Computed values

Calculations on ordered In₀.₅Ga₀.₅Se (P6₃mc) with LDA yield a formation energy of -0.50 eV per atom.

With GGA-PBE, we obtain for the (11-20) surface of HfNbC2 (R-3m) (4.8 Å film) a work function of 3.76 eV.

With GGA-PBEsol, we obtain for the (010) surface of Ti2VCN2 (Immm) (6.2 Å film) a density of states within about 0.2 eV of the Fermi level of 0.422 states/eV per atom.

Calculations on a sheet of In4Ga2Se3S3 with GGA-PBEsol (remark: doubtful: it includes the strain energy of another functional's geometry) yield a formation energy of -0.50 eV per atom.

Calculations on a (100) slab of ordered InSb₀.₅As₀.₅ (P-4m2) (15.9 Å thick film) with GGA-PBE yield an ionization potential of 4.56 eV.

With r²SCAN, we obtain for ordered Cd₀.₅Zn₀.₅O (P3m1) a theoretical widest gap near the Fermi level of 0.399 eV and a theoretical gap between filled and empty levels of 0.399 eV.

Calculations on Bi incorporated on the Mg sublattice (4-fold site) in Mg₂Sn₃O₈ (P6₃mc) (substitution level 1/4) with r²SCAN yield a lattice constant a of 6.427 Å, a lattice constant c of 9.345 Å, a mean distance from the doped site to its 4 nearest neighbours of 2.261 Å and a change in volume per atom of 6.051 %.

With MACE-MPA-0 (machine-learned potential), we obtain for a (110) slab of TiCo₂Mn (Fm-3m) (8.0 Å thick film) a surface energy of 1.97 J/m².

Calculations on N incorporated on the P sublattice (next to 4 In) in ordered In₀.₇₅Al₀.₂₅P₀.₅As₀.₅ (Pmm2) (substitution level 1/8) with GGA-PBEsol yield a theoretical gap between filled and empty levels of 0.153 eV.

Calculations on a (10-11) slab of SrAl₂Si₂ (P-3m1) (6.5 Å thick film) with GGA-PBEsol yield a surface energy of 0.68 J/m².

Calculations on a (010) slab of ordered Zr₀.₅Ti₀.₅Si₂ (Amm2) (7.2 Å thick film) with GGA-PBE (remark: doubtful: it includes the strain energy of another functional's geometry) yield a surface energy of 1.88 J/m².

With PBE+D2, we obtain for Sb incorporated on the Se sublattice (site 5 of 7) in ordered MoS₀.₂₅Se₁.₇₅ (Pm) (substitution level 1/14) (remark: doubtful: the moment doesn't fit the electron count, so bands are partly filled on this k-mesh) a theoretical widest gap near the Fermi level of 0.705 eV and a theoretical gap between filled and empty levels of 0.000 eV.

With GGA-PBE, we obtain for the (001) surface of CoAs2 (P21/c) (8.0 Å film) (remark: doubtful: it includes the strain energy of another functional's geometry) a surface energy of 1.03 J/m².

With MACE-MPA-0 (machine-learned potential), we obtain for hafnium mononitride (HfN) (Immm) a volume of 11.6 Å³ per atom. In experiments on HfN (Fm-3m), the volume is 11.53 Å³/atom (diffraction).

Calculations on a neutral As vacancy (next to 3 Ga and 1 In) in InGa2AlAs4 (Pm) (32-atom cell) with HSE (remark: doubtful) yield a theoretical widest gap near the Fermi level of 0.790 eV and a net spin moment of the cell of 1 μB.

Calculations on a (11-20) slab of ordered In₀.₂Ga₀.₄Al₀.₄As (R3m) (4.1 Å thick film) with r²SCAN yield an ionization potential of 5.62 eV.

Calculations on a sheet of SnPtS₄ (P2/m) (thickness of 2 layers) with rev-vdW-DF2 yield a cleavage energy of 0.38 J/m².

With GGA-PBEsol, we obtain for a (100) slab of ordered Pd₂Ge₀.₅Si₀.₅ (C2/m) (9.9 Å thick film) a density of states within about 0.2 eV of the Fermi level of 0.376 states/eV per atom.

With LAK, we obtain for a (110) slab of lithium nitride hydride (Li₄NH) (I4₁/a) (5.1 Å thick film) an ionization potential of 3.39 eV.

With GGA-PBE, we obtain for a (110) slab of Ta₂WRu (P4/mmm) (11.2 Å thick film) (remark: doubtful: it includes the strain energy of another functional's geometry) a surface energy of 2.78 J/m².

With GGA-PBEsol, we obtain for a (010) slab of CoNiGeSi (Pmn2₁) (10.7 Å thick film) (remark: doubtful: it includes the strain energy of another functional's geometry) a surface energy of 2.40 J/m².

With GGA-PBEsol, we obtain for a (0001) slab of C40 niobium disilicide (8.8 Å thick film) a surface energy of 2.50 J/m².

With GGA-PBEsol, we obtain for the (010) surface of CuAl3 (C2/m) (8.4 Å film) a mean distance to the nearest neighbour of 2.586 Å, a distance between the film's outermost nuclei of 6.878 Å and a shortest distance between two atoms of 2.474 Å.

Calculations on a (100) slab of FeCoAs₂ (Pmn2₁) (8.5 Å thick film) with MACE-MPA-0 (machine-learned potential) yield a surface energy of 1.33 J/m².

With PBE+D3(BJ), we obtain for Cd3Br2Cl4 (P-1) a mean distance from Br to its 3 nearest neighbours of 2.772 Å.

With GGA-PBE, we obtain for a (11-20) slab of hexagonal yttrium oxide sulfide (3.8 Å thick film) an ionization potential of 5.00 eV.

With r2SCAN+rVV10, we obtain for Sb incorporated on the Te sublattice (next to 6 Ge) in Sc₂Ge₂Te₅ (P-3m1) (substitution level 1/20) a substitution energy of 0.64 eV.

With PET-OMat-S (machine-learned potential), we obtain for ordered YAl₀.₅Ga₁.₅N₃ (P1) a transverse speed of sound in a polycrystal of 3.562 km/s and an elastic Debye temperature of 500.5 K.

With GGA-PBEsol, we obtain for a (11-20) slab of Ge₃SSeTe (P3m1) (9.9 Å thick film) a theoretical band gap of 0.54 eV.

Calculations on WMnAs (P4/nmm) with GGA-PBE (remark: without LO-TO splitting) yield a highest zone-center phonon frequency of 311 cm⁻¹.

With GGA-PBE, we obtain for Sr₄Hf₂ZrSnO₁₂ (P2/m) (remark: doubtful: it includes the strain energy of another functional's geometry) an energy of mixing from Sr2HfZrO6 and Sr2HfSnO6 in the Pmna structure of -5.896 meV/atom.

Calculations on Au (Im-3m) with r²SCAN yield a volume of 17.6 Å³ per atom. Measurements on Au (Fm-3m) find a volume of 16.96 Å³/atom (diffraction).